Q: What does DFT (r2SCAN) give for Au₂BaSiSe₄ (I222)?
A: The energy of formation is -0.87 eV/atom.

Measurements on Sb2Te3 (R-3m) find a volume of 31.97 Å³/atom (302 K, diffraction).
Q: What does r2SCAN+rVV10 give for Sb₂Te₃ (Pnma)?
A: The volume is 33.7 Å³/atom.

Task: estimate the DFT (r2SCAN) result for NbBi₃O₇ (010) (C222₁).
Answer: ionization energy 5.22 eV

Task: estimate the hybrid DFT (HSE06) result for chalcopyrite-type CuPN₂ (temperature: 300).
Answer: lattice thermal conductivity in its best direction at 300 K by the Boltzmann equation in HSE06 21.44 W/(m K), mean lattice thermal conductivity with one isotope of each element at 300 K by the Boltzmann equation in HSE06 19.46 W/(m K), share of the heat-carrying phonons' scattering that is by four-phonon collisions at 300 K by the Boltzmann equation in HSE06 16.6 %, free path beyond which half of the heat is carried at 300 K by the Boltzmann equation in HSE06 561.2 nm, lattice thermal conductivity along a at 300 K by the Boltzmann equation in HSE06 18.39 W/(m K) and lattice thermal conductivity along b at 300 K by the Boltzmann equation in HSE06 18.39 W/(m K)

Q: What does Eliashberg theory (on r2SCAN's linear response, with PBEsol's spin-orbit correction) give for Nb₅MgSb₂ (P-4m2) (spin-orbit: if heavy)?
A: The coherence length without defects in r2SCAN, with any correction for spin-orbit coupling is 21 nm, the spread of the superconducting gap over the Fermi surface in r2SCAN, with any correction for spin-orbit coupling is 31 % and the product of λ and the phonons' mean square energy in r2SCAN, with any correction for spin-orbit coupling is 287 meV².

Task: estimate the DFT (r2SCAN) result for Zr₄O₅N₂ (100) (Aea2).
Answer: surface energy 1.48 J/m2

Task: estimate the DFT (r2SCAN) result for the (131) surface of TlAuGeTe3 (Cmcm) (remark: perhaps lowered by a distortion).
Answer: surface energy 0.14 J/m2

Q: What does DFT (r2SCAN) give for MnFeP4 (P2/m)?
A: The density is 4.99 g/cm³ and the cohesive energy is 3.98 eV/atom.

Task: estimate the r2SCAN+U result for WCa₃O₆ (100) (P2₁/c).
Answer: surface energy 1.16 J/m2

Q: What does DFT (r2SCAN) give for KOCN (R3m)?
A: The volume is 19.8 Å³/atom.

Task: estimate the r2SCAN+rVV10 result for Al₄AgNaK₂S₈ (P2₁/c).
Answer: energy of formation -1.32 eV/atom

Q: What does hybrid DFT (HSE06) give for AlGaFe₄Ta₂ (R-3m)?
A: The calculated band gap is 1.78 eV.

Task: estimate the DFT (r2SCAN) result for HgCdI4 (P-1).
Answer: net moment 0.00 μB/atom

Task: estimate the r2SCAN, with independent particles result for VTa₂Si₆ (C222) (gap: HSE06, wavelength: 365, period: 100, width: 30, height: 150).
Answer: film's refractive index n at 365 nm 3.92 and film's extinction coefficient k at 365 nm 2.45

When ZrSiTe (P4/nmm) is measured, the bulk modulus is 40.9 GPa (single crystal, high-pressure single-crystal X-ray diffraction).
Q: What does r2SCAN+D4 give for ZrSiTe (P4/nmm)?
A: The bulk modulus is 48 GPa.

Q: What does DFT (r2SCAN) give for Nb8V2Re4O7 (P4/mmm)?
A: The energy of formation is -1.55 eV/atom.

Task: estimate the DFT (r2SCAN) result for Zr₁₅Mg₄O₃₄ (111) (P-1) (remark: perhaps lowered by a distortion).
Answer: surface energy 1.36 J/m2

Task: estimate the fully quasi-harmonic phonons in HSE06 (with r2SCAN's k-mesh correction) result for NbYO₄ (I4₁/amd).
Answer: mean linear thermal expansion at 300 K in the full quasi-harmonic approximation by HSE06 4.7 10⁻⁶/K

Task: estimate the DFT (r2SCAN) result for OsFeAs₄ (P2/m).
Answer: density 9.38 g/cm³, energy above competing phases 13 meV/atom and cohesive energy 4.22 eV/atom

Task: estimate the DFT (r2SCAN) result for ZrNiAl-type RuHfP.
Answer: density 11.57 g/cm³, energy above competing phases 14 meV/atom, cohesive energy 6.52 eV/atom and states at Fermi level 0.70 per eV per atom

Task: estimate the phonons alone in r2SCAN, at 300 K result for Cu₅OsSc₆ (Immm).
Answer: mean free path of electrons at 300 K in r2SCAN 4.5 nm

Q: What does DFT (r2SCAN) give for SnPt₂O₆ (Pm)?
A: The volume is 12.5 Å³/atom.

Q: What does DFT (r2SCAN) give for SnPtO₄ (P2/m) (no spin)?
A: The volume is 11.5 Å³/atom.

Task: estimate the DFT (r2SCAN) result for W₃LiO₈ (P-1).
Answer: volume 11.1 Å³/atom